Simulation summary

Sr2CaAu (Pnma), (010) surface, 5.2 Å film by r2SCAN+SOC → density of states within about 0.2 eV of the Fermi energy 0.941 states/eV per atom
CrB-type scandium monosilicide, (100) facet, 5.9 Å thick by LDA → density of states within about 0.2 eV of the Fermi energy 1.193 states/eV per atom
Sc4InGeC2 (P-6m2), (11-20) surface, 4.9 Å film by GGA-PBEsol (remark: doubtful) → density of states within about 0.2 eV of the Fermi energy 0.411 states/eV per atom
CoMoTiV (F-43m), (110) facet, 10.5 Å thick by r²SCAN → density of states within about 0.2 eV of the Fermi energy 0.771 states/eV per atom
AgPdSi2Sr (I-4m2) by r2SCAN+rVV10 → density of states within about 0.2 eV of the Fermi energy 0.402 states/eV per atom
Cu2P2U (P-3m1) by PBEsol+D3(BJ)-ATM → density of states within about 0.2 eV of the Fermi energy 0.861 states/eV per atom, spin polarization near the Fermi level 99.05 %, largest atomic spin magnetic moment 1.716 μ_B [expt.: ordered moment 2 μB (for U)]
GaMg (P-6m2), (11-20) facet, 6.3 Å thick by HSE12 (remark: doubtful) → density of states within about 0.2 eV of the Fermi energy 0.349 states/eV per atom
Al3Co2Mn (P4/mmm) by GGA-PBEsol → density of states within about 0.2 eV of the Fermi energy 0.499 states/eV per atom, spin polarization near the Fermi level -18.74 %, arithmetic mean of the Voigt and Reuss shear moduli 108.3 GPa, Hill-averaged Young's modulus 269.4 GPa, second-order elastic constant C11 300.5 GPa, second-order elastic constant C12 116.4 GPa
Au2Ni4Sn7, film, in (001) orientation,, thickness t ≈ 8 Å (ordered-cell indices), Pb substitution at the outermost Sn sites by LDA → density of states within about 0.2 eV of the Fermi energy 0.635 states/eV per atom
CaCuGa2Pt (P4/nmm) by HSE → density of states within about 0.2 eV of the Fermi energy 0.310 states/eV per atom
BaS3Sc2 (P-3m1) by r2SCAN+SOC → density of states within about 0.2 eV of the Fermi energy 0.464 states/eV per atom
Hf6C3N2O (C2/m), (100) surface, 6.8 Å film by GGA-PBEsol → density of states within about 0.2 eV of the Fermi energy 0.229 states/eV per atom
Ba2Pt2Al (R-3m), (11-20) surface, 4.4 Å film by r2SCAN+SOC (remark: doubtful) → density of states within about 0.2 eV of the Fermi energy 0.788 states/eV per atom
AlNV2 (R-3m), (11-20) facet, 4.3 Å thick by r²SCAN → density of states within about 0.2 eV of the Fermi energy 0.764 states/eV per atom
ZrAuGa, (110) film, about 13 Å thick, with Al for the outermost Ga by GGA-PBEsol → density of states within about 0.2 eV of the Fermi energy 0.383 states/eV per atom
AlPt2Y (P63/mmc), (11-20) facet, 10.8 Å thick by GGA-PBEsol → density of states within about 0.2 eV of the Fermi energy 0.481 states/eV per atom